DFT results

iridium diboride in No. 59
functional: r2SCAN
lattice constant a: 3.154 Å
lattice constant b: 4.531 Å
lattice constant c: 4.022 Å
density: 12.36 g/cm³
mean distance to the nearest neighbour: 1.925 Å
shortest distance from Ir to its first shell of neighbours: 2.154 Å

Cu2ZnGeTe4 in No. 40, +1.5% [010] uniaxial strain
functional: r2SCAN
lattice constant a: 8.527 Å
lattice constant b: 8.659 Å
lattice constant c: 11.87 Å
density: 5.879 g/cm³
mean distance to the nearest neighbour: 2.585 Å
shortest distance from Zn to its first shell of neighbours: 2.633 Å
measured: unstrained Cu2ZnGeTe4 (stannite, I-42m): density = 6.067 g/cm³ (300 K, X-ray)

Rh4Ni3 in Cm, at 7.5 GPa
functional: r2SCAN
lattice constant a: 8.234 Å
lattice constant b: 3.640 Å
lattice constant c: 5.771 Å
density: 11.39 g/cm³
mean distance to the nearest neighbour: 2.534 Å
shortest distance from Ni to its first shell of neighbours: 2.510 Å

Bi2AsSe2 in No. 12, P = 2 GPa
functional: r2SCAN+D3(BJ)
lattice constant a: 10.94 Å
lattice constant b: 4.105 Å
lattice constant c: 12.77 Å
density: 8.189 g/cm³
mean distance to the nearest neighbour: 2.655 Å
shortest distance from Bi to its first shell of neighbours: 2.669 Å

C20H18 in No. 5, P = 3 GPa
functional: r2SCAN+D3(BJ)
lattice constant a: 11.35 Å
lattice constant b: 3.881 Å
lattice constant c: 13.64 Å
density: 1.517 g/cm³
mean distance to the nearest neighbour: 1.114 Å
shortest distance from C to its first shell of neighbours: 1.080 Å
measured: C20H18 (C2): a = 12.057, b = 4.742, c = 13.08 Å (single crystal, 130 K, single-crystal X-ray diffraction, on the paper's own axes)

La4Ni6Pt2SiGe7 in No. 121
functional: r2SCAN
lattice constant a: 5.933 Å
lattice constant c: 19.83 Å
density: 8.730 g/cm³
mean distance to the nearest neighbour: 2.574 Å

ThCr2Ge2 in No. 139
functional: PBEsol
lattice constant a: 4.094 Å
lattice constant c: 10.60 Å
density: 8.995 g/cm³
mean distance to the nearest neighbour: 2.608 Å
shortest distance from Cr to its first shell of neighbours: 2.470 Å
longest distance from Cr to its first shell of neighbours: 2.470 Å
measured: a = 4.11, c = 10.83 Å (ThCr2Si2 type)

CdZrSi2O7 in No. 5, -4.5% [100] uniaxial strain
functional: HSE06
lattice constant a: 6.506 Å
lattice constant b: 8.767 Å
lattice constant c: 4.813 Å
density: 4.613 g/cm³
mean distance to the nearest neighbour: 1.715 Å
shortest distance from Cd to its first shell of neighbours: 2.201 Å

Zr4Ir2Co in R-3m
functional: r2SCAN
lattice constant a: 4.588 Å
lattice constant c: 22.32 Å
density: 9.897 g/cm³
mean distance to the nearest neighbour: 2.790 Å
shortest distance from Zr to its first shell of neighbours: 2.783 Å
longest distance from Zr to its first shell of neighbours: 2.828 Å

ScGeBiTe4, sheet
functional: HSE06
lattice constant a: 4.251 Å
mean distance to the nearest neighbour: 2.951 Å
height between the outermost atoms: 10.63 Å
shortest distance from Te to its first shell of neighbours: 2.850 Å
longest distance from Te to its first shell of neighbours: 3.253 Å

TaNbRh6 in No. 123, -4.5% (001) biaxial strain
functional: r2SCAN
lattice constant a: 5.224 Å
lattice constant c: 4.033 Å
density: 13.45 g/cm³
mean distance to the nearest neighbour: 2.612 Å
shortest distance from Rh to its first shell of neighbours: 2.612 Å
longest distance from Rh to its first shell of neighbours: 2.735 Å

Zn4STe3 in P3m1
functional: PBEsol
lattice constant a: 4.167 Å
lattice constant c: 13.67 Å
density: 5.465 g/cm³
mean distance to the nearest neighbour: 2.508 Å

Cs2SiH6 in No. 225
functional: HSE06
lattice constant a: 8.537 Å
density: 3.202 g/cm³
mean distance to the nearest neighbour: 1.930 Å
shortest distance from Si to its first shell of neighbours: 1.607 Å
longest distance from Si to its first shell of neighbours: 1.607 Å

La7YO12 in Pm
functional: r2SCAN
lattice constant a: 6.256 Å
lattice constant b: 3.562 Å
lattice constant c: 13.87 Å
density: 6.733 g/cm³
mean distance to the nearest neighbour: 2.393 Å
β of the conventional cell: 90.53 °

Li7Cu in Cmmm
functional: r2SCAN
remark: doubtful
lattice constant a: 7.656 Å
lattice constant b: 12.93 Å
lattice constant c: 2.946 Å

La2BiAs in No. 123, P = 0.5 GPa
functional: r2SCAN
lattice constant a: 4.540 Å
lattice constant c: 6.426 Å
density: 7.041 g/cm³
mean distance to the nearest neighbour: 3.211 Å
shortest distance from As to its first shell of neighbours: 3.211 Å
longest distance from As to its first shell of neighbours: 3.213 Å